DFT results

Crystal, Symmetry, Functional, Remark, Result, observed
AcBiO4, "P2_1/c, no. 14", r²SCAN, -, "electrons per atom (filled shells, Ac 5f) 0.4; band centre from the valence band top (filled shells, Ac 5f) -1.55 eV; electrons per atom (filled shells, O 2p) 4.9; band centre from the valence band top (filled shells, O 2p) -1.57 eV", -
Er2CoAl3, P63/mmc, r²SCAN, -, Curie Weiss temperature without 4f moments -80 K, -
Sr3Bi2O, "Cmcm, no. 63", r2SCAN+rVV10, -, bulk modulus 39 GPa, -
Ba4ZnNb3O12, Im-3m, r²SCAN, -, site moments (Nb) 0.15 μB, -
V4W4Mo5, "C2/m, no. 12", r²SCAN, -, mean Bader basin volume (V) 11.2 Å³; mean Bader basin volume (W) 17.7 Å³; mean Bader basin volume (Mo) 15.8 Å³, -
CaAu2GeS4, "I222, no. 23", r2SCAN+rVV10, elastically unstable, elastic constant (C44) 4.0 GPa; elastic constant (C55) 14.7 GPa; elastic constant (C66) -5.0 GPa, -
C9H23N3Si, "P-1, no. 2", r2SCAN + spin-orbit coupling, -, valence spin splitting 0.00 meV; valence spin splitting coefficient α 0.00 eV Å; conduction spin splitting 0.00 meV; conduction spin splitting coefficient α 0.00 eV Å, -
C14H12AgN3O5, "P-1, no. 2", r2SCAN+rVV10, -, "electrons per atom (filled shells, Ag 4d) 9.9; band centre from the valence band top (filled shells, Ag 4d) -1.58 eV; electrons per atom (filled shells, C 2p) 2.6; band centre from the valence band top (filled shells, C 2p) -5.39 eV; electrons per atom (filled shells, O 2p) 4.3; band centre from the valence band top (filled shells, O 2p) -4.19 eV", -
La5Zn4Sn, "P4/mmm, no. 123", r²SCAN, -, computed band gap with spin-orbit coupling 0.00 eV, -
Y2Cu3InGa4, "P-4m2, no. 115", r²SCAN, -, states at the Fermi level 0.32 per eV per atom, -
MnF3·3H2O, P21/c, r2SCAN+U+rVV10, -, "electrons per atom (filled shells, F 2p) 5.6; band centre from the valence band top (filled shells, F 2p) -4.00 eV", -
Ba2Pt6BP, "R-3m, no. 166", r²SCAN, -, field gradient Vzz (Ba) -6.73 ×10²¹ V/m²; field gradient's asymmetry (Ba) 0.00; quadrupole coupling size (Ba) 38.4 MHz; highest NQR line (Ba) 19.2 MHz; field gradient Vzz (B) 0.71 ×10²¹ V/m²; field gradient's asymmetry (B) 0.00, -
SbSI, Pnma, r2SCAN+rVV10, elastically unstable, elastic constant (C44) -1.1 GPa; elastic constant (C55) -0.6 GPa; elastic constant (C66) 11.8 GPa, -
PrO(NO3), "Aem2, no. 39", r2SCAN+rVV10 shifted to the HSE06 gap, -, refractive index at 589 nm (along a) 1.86; refractive index at 589 nm (along b) 1.92; refractive index at 589 nm (along c) 1.81, -
Cu3NbTeSe3, R3m, r²SCAN, -, electron density of states mass 2.4 m_e; effective density of conduction states at 300 K 9.6e+19 per cm³; distance to the next conduction band 0.46 eV; hole mass 0.70 m_e; hole density of states mass 1.1 m_e; effective density of valence states at 300 K 2.7e+19 per cm³, -
C9H10ClNO2, P-1, r2SCAN+rVV10, -, volume 9.5 Å³/atom, "volume 9.97 Å³/atom (120 K, diffraction)"